DFT results

1. tetragonal strontium gold silicide (SrAuSi3) in I4mm: rVV10 atomic volume 20.2 A^3/atom
2. B2 TiCo in Pm-3m: vdW-DF-cx atomic volume 12.8 A^3/atom
3. wolframite-type indium niobate: r²SCANh atomic volume 12.0 A^3/atom [lab value: volume 11.96 Å³/atom (diffraction)]
4. hexagonal WC in P-6m2: AM05 atomic volume 10.2 A^3/atom [lab value: volume 10.38 Å³/atom (diffraction)]
5. B20 osmium monosilicide: r²SCAN+D4 atomic volume 13.3 A^3/atom [lab value: volume 13.22 Å³/atom (diffraction)]
6. monoclinic GdCd4O(BO3)3 in Cm: rev-vdW-DF2 atomic volume 12.1 A^3/atom [lab value: volume 12.04 Å³/atom (293 K, diffraction)]
7. orthorhombic silver iodate in Pca2_1: vdW-DF-cx atomic volume 15.0 A^3/atom [lab value: volume 15.94 Å³/atom (diffraction)]
8. orthorhombic cesium gadolinium cadmium selenide (CsGdCdSe3) in Cmcm: HSE06 atomic volume 33.0 A^3/atom [lab value: volume 31.48 Å³/atom (153 K, diffraction)]
9. monoclinic Li2WO3(TeO3) in P2_1/c: r²SCAN+D3 atomic volume 11.9 A^3/atom [lab value: volume 12.21 Å³/atom (293 K, diffraction)]
10. orthorhombic lutetium nickel carbide (LuNiC2) in Amm2: vdW-DF3-opt2 atomic volume 11.4 A^3/atom
11. rhombohedral CsGeBr3 in R3m: r²SCAN-L atomic volume 36.4 A^3/atom
12. α-TiPd: BEEF-vdW atomic volume 15.9 A^3/atom [lab value: TiPd (Pm-3m): volume 16.08 Å³/atom (diffraction)]
13. orthorhombic PbVO2(SeO3)F in Pbca: vdW-DF3-opt2 atomic volume 14.4 A^3/atom [lab value: volume 14.46 Å³/atom (293 K, diffraction)]
14. cubic ytterbium in Fm-3m: optB88-vdW atomic volume 33.5 A^3/atom [lab value: Yb (P63/mmc): volume 41.63 Å³/atom (diffraction)]
15. B2 YMg in Pm-3m: revPBE atomic volume 28.2 A^3/atom [lab value: volume 27.20 Å³/atom (diffraction)]
16. L21 Pd2TiIn: HSE06 atomic volume 16.4 A^3/atom